Calculated properties

## CuSc3O6 (No. 2), +1.5% biaxial strain in the (010) plane
DD-r²SCANH results
theoretical smallest direct gap: 2.492 eV

## MgCN2 (No. 166)
DFT (LDA) results
theoretical smallest direct gap: 4.322 eV

## B2NP (No. 115)
GLLB-SC results
theoretical smallest direct gap: 2.061 eV

## SrPbF6 (P312), on the lattice of SrSnF6
rev-vdW-DF2 results
theoretical smallest direct gap: 3.601 eV

## AsP3 (R3)
GW (G0W0 from PBEsol) results
theoretical smallest direct gap: 1.857 eV

## K2Rb2SeS (No. 31), -1% biaxial strain in the (010) plane
CAM-B3LYP results
theoretical smallest direct gap: 5.722 eV

## Ge2Si (No. 119), +3% shear strain between [001] and [110]
AK13 results
theoretical smallest direct gap: 1.247 eV

## GaSc2Y2N5 (No. 71), on the lattice of Y2Sc2InN5
RS-DDH results
theoretical smallest direct gap: 1.623 eV

## InHSe (No. 2)
SCAN+rVV10 results
theoretical smallest direct gap: 1.660 eV

## Ge4SeTe3 (No. 65)
DFT (LDA) results
remark: doubtful: the gap is so narrow that the bands may be crossed or inverted
theoretical smallest direct gap: 0.021 eV

## Ga2Ba3O6 (No. 139)
hybrid DFT (HSE06) results
theoretical smallest direct gap: 2.950 eV

## GaBiAg2S4 (No. 82), on the lattice of Ag2BiGaSe4
DFT (PBEsol) results
theoretical smallest direct gap: 1.696 eV

## BaCu2SnS2Se2 (C2)
hybrid DFT (HSE06) results
theoretical smallest direct gap: 1.935 eV
experiment: BaCu2SnS2Se2 (P31): band gap = 1.63 eV

## ZrSe2 (No. 61)
DFT (r2SCAN) results
theoretical smallest direct gap: 0.951 eV
experiment: ZrSe2 (P-3m1): smallest direct gap = 1.61 eV

## BiPtLaO6 (No. 149)
vdW-DF-cx results
theoretical smallest direct gap: 1.052 eV

## Ruddlesden–Popper CdCs2Cl4 (No. 139)
BEEF-vdW results
theoretical smallest direct gap: 3.333 eV

## GeBi4Te7 (P-3m1), -3% biaxial strain in the (0001) plane
DFT (LDA) results
theoretical smallest direct gap: 0.711 eV
experiment: unstrained GeBi4Te7 (layered, alternating Bi2Te3 quintuple and GeBi2Te4 septuple layers, PbBi4Te7 type, P-3m1): band gap = 0.17 eV (single crystal, 23 K, ARPES)

## BTe (No. 164)
DFT (r2SCAN) results
theoretical smallest direct gap: 2.936 eV

## BiFrBr6 (No. 148), +2.25% biaxial strain in the (11-20) plane, other dimensions held
hybrid DFT (HSE06) results
theoretical smallest direct gap: 1.354 eV

## SnSe2 (No. 227)
HSE06+D3(BJ) results
theoretical smallest direct gap: 1.168 eV
experiment: SnSe2 (CdI2 type, P-3m1): smallest direct gap = 1.97 eV (single crystal, 77 K, allowed direct transitions, optical absorption edge)

## scheelite NbLaO4
evGW0@PBEsol results
theoretical smallest direct gap: 6.572 eV
experiment: NbLaO4 (monoclinic fergusonite, C2/c): band gap = 4.35 eV (powder, UV-vis diffuse reflectance)

## InTl2KBr4 (No. 10)
DD-r²SCANH results
theoretical smallest direct gap: 3.281 eV

## GaAl2InP2Sb2 (No. 6)
HISS results
theoretical smallest direct gap: 1.117 eV
hole mass (harmonic mean over directions): 0.250 m_e

## As4Se4Br3Cl (No. 8), on the lattice of Sb4Se4Br3Cl
HSE06+D3(BJ) results
theoretical smallest direct gap: 1.397 eV